With BLYP, we obtain for Ga2BAs2Sb (Imm2) a mean electron mass of 0.16 electron masses.
With HISS+SOC, we obtain for a (100) slab of TiTe (Pnma) (10.1 Å thick film) (remark: doubtful) a computed band gap of 0.5 eV.
With HSE, we obtain for Tl2MnSnTe4 (I-42m) (remark: not the ground state) a lattice constant a of 8.642 Å, a lattice constant c of 7.160 Å, a density of 6.788 g/cm³, a mean distance to the nearest neighbour of 2.976 Å and a shortest distance between two atoms of 2.768 Å. When Tl2MnSnTe4 (I-42m) is measured, a = 8.45, c = 7.108 Å (175 K, diffraction).
Calculations on Ti5Rh4Pt (P4/mmm) with r²SCAN yield a volume of 15 Å³ per atom.
With WC, we obtain for a (11-20) slab of LaScP2 (R-3m) (11.9 Å thick film) a density of states within about 0.2 eV of the Fermi level of 0.258 states/eV per atom.
Calculations on the point defect Zr_Nb (site 3 of 5) in Nb14VSn (P4/mmm) (1/28 substitution) with r²SCAN+SOC yield a density of states within about 0.4 eV of the Fermi level of 1.123 states/eV per atom.
Calculations on a (001) slab of Ba2NiO4 (I4/mmm) (6.4 Å thick film) with r²SCAN yield a density of states within about 0.2 eV of the Fermi level of 0.893 states/eV per atom.
With r²SCAN, we obtain for the point defect W_Mg in MgCN2 (R-3m) (1/13 substitution) a lattice constant a of 3.252 Å, a lattice constant c of 14.22 Å, a mean distance from the doped site to its 6 nearest neighbours of 2.184 Å and a change in volume per atom of -0.118 %.
Calculations on zinc blende BePo with HSE yield a computed band gap of 2.2 eV.
With MS-PBEl, we obtain for the point defect Al_i^× in In5Al3Sb8 (Cm) (vs. pure elements, 48 atoms/cell) (remark: doubtful: it includes the strain energy of another functional's geometry) a defect formation energy of 2.0 eV.
Calculations on RhNi3 (Pm-3m) with HSE (remark: doubtful: it includes the strain energy of another functional's geometry) yield an energy of formation of -0.1 eV per atom.
Calculations on Fe4RuSi7 (Amm2) (dopants far apart) with WC yield a density of states within about 0.4 eV of the Fermi level of 0.616 states/eV per atom.
Calculations on a (110) slab of NiPS (Pca2_1) (7.7 Å thick film) with DFT-LDA (remark: doubtful: it includes the strain energy of another functional's geometry) yield a surface energy of 1.2 J/m².
With DFT-LDA, we obtain for a (100) slab of TiMoVO6 (P4_2nm) (9.4 Å thick film) (remark: doubtful: it includes the strain energy of another functional's geometry) a surface energy of 1.2 J/m².
Calculations on Ta5Nb3N8 (Amm2) with r²SCAN yield a volume of 11 Å³ per atom.
Calculations on the point defect Ga_Zn^× (site 1 of 3) in Sr2Zn4Ga3Ge (C222) (30-atom host supercell) with HISS yield a density of states within about 0.4 eV of the Fermi level of 0.271 states/eV per atom.
Calculations on the point defect Ca_Cd in rock salt CdS (1/16 substitution) with GGA-PBEsol yield a lattice constant a of 5.413 Å, a mean distance from the doped site to its 6 nearest neighbours of 2.773 Å and a change in volume per atom of 0.902 %.
With GGA-PBEsol, we obtain for the (10-10) surface of Ni3Al (P63/mmc) (8.7 Å film) a mean distance to the nearest neighbour of 2.423 Å, a distance between the film's outermost nuclei of 7.106 Å and a shortest distance between two atoms of 2.379 Å.
Calculations on the (10-10) surface of Y3FeAl3Sn2 (P-62m) (18.6 Å film) with r²SCAN yield a density of states within about 0.2 eV of the Fermi level of 0.422 states/eV per atom.
With r²SCAN, we obtain for a (110) slab of LaScAl2 (P4/mmm) (12.5 Å thick film) a surface energy of 1.1 J/m².
Calculations on Y8IrZn2 (C2/m) with HSE (remark: doubtful: it includes the strain energy of another functional's geometry) yield an energy of formation of -0.4 eV per atom.
Calculations on a (110) slab of V2WRh (P4/mmm) (6.4 Å thick film) with HISS+SOC (remark: doubtful: it includes the strain energy of another functional's geometry) yield a surface energy of 2.9 J/m².
With HSE, we obtain for a neutral Al vacancy (site 5 of 5) in Al5BN3As3 (P3m1) (48-atom cell) a density of states within about 0.4 eV of the Fermi level of 0.061 states/eV per atom.
Calculations on Cu2ZnSnS4 (I-42m) with DFT-LDA yield a computed widest gap near the Fermi level of 0.207 eV and a computed gap between filled and empty levels of 0.207 eV.
With HSEsol, we obtain for a (010) slab of Pd2Se3 (Pbcn) (9.8 Å thick film) a density of states within about 0.2 eV of the Fermi level of 0.418 states/eV per atom.
Calculations on the point defect Sc_Mg^× in MgSc2Al9 (P4/mmm) (48-atom host supercell) with OFR2 yield a density of states within about 0.4 eV of the Fermi level of 0.364 states/eV per atom.
Calculations on a (100) slab of SrPtGe3 (I4mm) (6.7 Å thick film) with GGA-PBEsol (remark: doubtful) yield a density of states within about 0.2 eV of the Fermi level of 0.486 states/eV per atom.
Calculations on Sn2TiS4Se2 (C2/m) with rMS-RPBEl (remark: doubtful: it includes the strain energy of another functional's geometry) yield an energy of formation of -0.5 eV per atom.
Calculations on the point defect V_Al^× (10-fold site) in Ba3Al5 (P6_3/mmc) (32-atom host supercell, Al-rich regime) with MACE-MPA-0 (machine-learned potential) yield a defect formation energy of 1.4 eV.
Calculations on a 2D slab of Mg2Ga2S2Se3 (P-3m1) (number of layers: 1) with r²SCAN+rVV10 yield a hole mass (harmonic mean over directions) of 0.394 m_e.
With r²SCAN+SOC, we obtain for the point defect Al_Sn in SiSn (Pmna) (1/16 substitution) a density of states within about 0.4 eV of the Fermi level of 0.088 states/eV per atom.
With r²SCAN, we obtain for the point defect Ga_Al (2-fold site) in RhAl3 (P4_2/mnm) (1/24 substitution) a lattice constant a of 6.517 Å, a lattice constant c of 6.367 Å, a mean distance from the doped site to its 2 nearest neighbours of 2.473 Å and a change in volume per atom of 0.074 %.